{"compound": "Ac3Ge4Pt4", "space_group": "C2/m", "method": "r2SCAN meta-GGA", "calculated band gap [eV]": 0.00}
{"compound": "C3FGe", "space_group": "P-3m1", "method": "HSE06 hybrid DFT", "calculated band gap [eV]": 0.00}
{"compound": "AlSiP", "space_group": "Pnma", "system": "gap: HSE06, wavelength: 589, thickness: 500", "method": "an independent-particle absorption spectrum (r2SCAN, shifted to HSE06's gap)", "calculated absorption onset relative to the band gap [eV]": 0.78, "polarization anisotropy of the absorption onset [eV]": 0.44, "optical absorption coefficient α at 589 nm [per μm]": 0.13, "maximum theoretical power conversion efficiency (PCE) of a solar absorber layer 500 nm thick [%]": 10.7, "optical constant n at 589 nm": 3.35, "double refraction for 589 nm light": 0.124}
{"compound": "Au3La2SrTe3", "space_group": "P-62m", "method": "DFT (PBE)", "magnetization M [μB per atom]": 0.00}
{"compound": "Br3CsGa", "space_group": "Fm-3m", "method": "r2SCAN+rVV10", "heat of formation [eV per atom]": -1.33}
{"compound": "C2CuMnO6", "space_group": "P-1", "system": "start: r²SCAN", "method": "G0W0 from r2SCAN", "r2SCAN+G0W0 band gap [eV]": 2.05, "minimum direct quasiparticle gap within a single spin channel (G_0W_0, r²SCAN starting point) [eV]": 2.08, "CBM exchange splitting ΔE_ex (G₀W₀/r²SCAN) [eV]": 2.89, "energy separation between the spin-up and spin-down valence band maxima in single-shot GW starting from r2SCAN [eV]": 1.13}
{"compound": "Al3Cr2LiO8", "space_group": "Imm2", "method": "r2SCAN+U", "volume per atom [Å³/atom]": 9.4}
{"compound": "As4CdMgSi2", "space_group": "I-4", "method": "HSEsol", "volume per atom [Å³/atom]": 23.1}
{"compound": "Na2MnO3", "space_group": "C2/m", "method": "r2SCAN+U", "volume per atom [Å³/atom]": 10.3}
{"compound": "Fe3Ga2Ir3", "space_group": "P-4m2", "method": "r2SCAN meta-GGA", "largest atomic magnetic moment [Bohr magnetons]": 3.18, "saturation magnetization [T]": 1.07, "absolute DOS spin polarization at E_F [%]": 50, "energy change from FM to the most stable non-FM ordering [meV per magnetic atom]": 82}
{"compound": "Hf9Se", "space_group": "P-6m2", "method": "r2SCAN meta-GGA", "magnetization M [μB per atom]": 0.00}
{"compound": "CaSn(BO3)2", "space_group": "R-3", "method": "r2SCANh", "volume per atom [Å³/atom]": 10.9, "experimental value": "volume = 10.96 Å³/atom (diffraction)"}